trigonal BaSi2 [P-3m1], Na substituting for Ba, 16.7% Na by DFT-r2SCAN -> lattice constant a 4.010 Å, lattice constant c 5.420 Å, mean distance from the doped site to its 6 nearest neighbours 3.255 Å, change in volume per atom -1.559 %
NiS [P4_2/mmc] by DFT-r2SCAN -> lattice constant a 3.290 Å, lattice constant c 5.765 Å, density 4.830 g/cm³, mean distance to the nearest neighbour 2.187 Å, mean distance from Ni to its 4 nearest neighbours 2.187 Å [measured: NiS (millerite, R3m): density 5.41 g/cm³]
PtSe4Zr [C2/m] by r²SCAN+D3(BJ) -> lattice constant a 13.97 Å, lattice constant b 3.741 Å, lattice constant c 12.46 Å
Mg2O7V2 [C2/c], Ca_Mg center, substitution level 1/8 by DFT-r2SCAN -> lattice constant a 7.175 Å, lattice constant b 8.464 Å, lattice constant c 10.27 Å, mean distance from the doped site to its 5 nearest neighbours 2.335 Å, change in volume per atom -2.296 %
O4VZr [C2/m], F_O center (site 2 of 4), 12.5% F substitution by DFT-HSE06 -> lattice constant a 12.77 Å, lattice constant b 3.865 Å, lattice constant c 6.764 Å, mean distance from the doped site to its nearest neighbour 2.011 Å, change in volume per atom 1.784 %
PdSe3Sn [C2/m] by r²SCAN+rVV10 -> lattice constant a 15.34 Å, lattice constant b 3.757 Å, lattice constant c 9.591 Å
Cl2KTl [P4/mmm] by DFT-r2SCAN -> lattice constant a 5.382 Å, lattice constant c 3.803 Å
B2 CoAl [Pm-3m], B substituting for Al, 6.25% B by DFT-r2SCAN -> lattice constant a 2.803 Å, mean distance from the doped site to its 8 nearest neighbours 2.330 Å, change in volume per atom -2.129 %
ordered In0.625Al0.375P0.875As0.125 [R3m], Sn_P center (site 6 of 7), substitution level 1/28 by DFT-r2SCAN -> lattice constant a 4.081 Å, lattice constant c 80.73 Å, mean distance from the doped site to its 4 nearest neighbours 2.710 Å, change in volume per atom 0.973 %
GeSc2Te [R-3m], Sb_Te center, substitution level 1/7 by DFT-r2SCAN -> lattice constant a 4.011 Å, lattice constant c 20.11 Å, mean distance from the doped site to its 6 nearest neighbours 2.948 Å, change in volume per atom -0.197 %
ordered Ga0.875Al0.125As [P3m1], Cd_Ga center (site 2 of 7), substitution level 1/21 by DFT-r2SCAN -> lattice constant a 3.999 Å, lattice constant c 26.49 Å, mean distance from the doped site to its 4 nearest neighbours 2.595 Å, change in volume per atom 0.710 %
Pd2Si [P31m], Ni substituting for Pd (4-fold site), 1 in 18 by DFT-r2SCAN -> lattice constant a 6.424 Å, lattice constant c 3.504 Å, mean distance from the doped site to its 4 nearest neighbours 2.330 Å, change in volume per atom -1.196 %
Co3Ni [R-3m] by DFT-r2SCAN -> lattice constant a 2.465 Å, lattice constant c 24.33 Å, density 9.164 g/cm³, mean distance to the nearest neighbour 2.465 Å, shortest distance between two atoms 2.465 Å
CaFe2Si2 [I4/mmm] by DFT-r2SCAN -> lattice constant a 3.852 Å, lattice constant c 10.51 Å [measured: a = 3.939 Å (powder X-ray diffraction)]
Rh4ZnGe2 [P4/mmm] by DFT-r2SCAN -> lattice constant a 4.142 Å, lattice constant c 5.834 Å
ordered TaWS3.5Se0.5 [Cm] by r²SCAN+D3(BJ) -> lattice constant a 15.50 Å, lattice constant b 3.259 Å, lattice constant c 11.30 Å, density 7.541 g/cm³, mean distance to the nearest neighbour 2.432 Å, β of the conventional cell 127.2 °
monoclinic FeAsO4 [P21/c] by DFT-r2SCAN (remark: not the ground state) -> lattice constant a 5.044 Å, lattice constant b 8.142 Å, lattice constant c 7.969 Å [measured: a = 5.012 Å (neutron powder diffraction, on the paper's own axes)]
Zr3Sn [Pm-3m] by DFT-r2SCAN -> lattice constant a 4.468 Å, density 7.303 g/cm³, mean distance to the nearest neighbour 3.160 Å, mean distance from Zr to its 12 nearest neighbours 3.160 Å
Hg2CuTi-type CoGeMn2, Fe_Ge center, substitution level 1/8 by DFT-PBEsol (remark: doubtful) -> lattice constant a 5.643 Å, mean distance from the doped site to its 8 nearest neighbours 2.390 Å, change in volume per atom -0.269 %
wurtzite GaN, Te_Ga center, substitution level 1/18 by DFT-r2SCAN -> lattice constant a 3.204 Å, lattice constant c 5.283 Å, mean distance from the doped site to its 4 nearest neighbours 2.259 Å, change in volume per atom 3.280 %
HfI4 [P2/c] by HSE06+D3 -> lattice constant a 7.400 Å, lattice constant b 8.688 Å, lattice constant c 7.091 Å, β of the conventional cell 107.6 °
FeIr3 [Pm-3m], Mn substituting for Fe, 1 in 8 by DFT-r2SCAN -> lattice constant a 3.812 Å, mean distance from the doped site to its 12 nearest neighbours 2.701 Å, change in volume per atom 0.053 %
In2Ga5Sb7 [Cm], Si substituting for Sb (site 3 of 7), 1 in 21 by DFT-r2SCAN -> lattice constant a 7.614 Å, lattice constant b 4.398 Å, lattice constant c 25.34 Å, mean distance from the doped site to its 4 nearest neighbours 2.554 Å, change in volume per atom -1.711 %
Sc12InAl3 [P4/mmm], Ge substituting for Al (site 2 of 2), 1 in 6 by DFT-r2SCAN -> lattice constant a 4.444 Å, lattice constant c 17.74 Å, mean distance from the doped site to its 12 nearest neighbours 3.104 Å, change in volume per atom -0.743 %